DFT results

## monoclinic GaBi2O5 (C2/c, no. 15)
r²SCAN+rVV10 results
mean atomic volume: 14.5 Å³/atom

## trigonal Al4Mg3N6 (P-3m1, no. 164)
r²SCAN results
mean atomic volume: 10.9 Å³/atom

## orthorhombic CuSeO3 (Pnma, no. 62)
r²SCAN+U results
mean atomic volume: 14.9 Å³/atom
lab value: CuSeO3 (P-1): volume = 13.20 Å³/atom (diffraction)

## monoclinic TaMn2ZnON3 (Cm, no. 8)
HSE06 results
mean atomic volume: 13.0 Å³/atom